First-principles data

TaW2MoN4 [P3m1], (11-20) surface, t_film = 7.2 Å | DFT (r2SCAN) (remark: doubtful: it includes the strain energy of another functional's geometry) | surface energy γ: 2.68 J m⁻²
Ga3AsSb2 [P3m1], substitutional tin impurity at the gallium site (Sn(Ga)) (next to 1 As and 3 Sb), 1/12 substitution | r2SCAN+rVV10 | electronic DOS in a window of about ±0.4 eV centered on the Fermi energy: 0.125 states/eV per atom
ZrCl3 [P63/mcm], substitutional hafnium impurity at the zirconium site (Hf(Zr)), 1/6 substitution | PET-OMat-S (machine-learned potential) (remark: doubtful: it includes the strain energy of another functional's geometry) | ΔE_sub: 0.11 eV
rhombohedral BiI3, two-dimensional crystal, number of layers: 2 | LDA (VWN) | theoretical energy gap: 2.32 eV; vs experiment: BiI3 (6-layer polytype, R-3): band gap = 2.8 eV (film, 1 layer, scanning tunnelling spectroscopy)